Computed values

According to the RPA on the volume (on r2SCAN's orbitals), DyCo2Si2 (space group I4/mmm, #139) has a RPA atomic volume of 14.54 Å³/atom. Experiment gives it a volume of 14.71 Å³/atom (diffraction).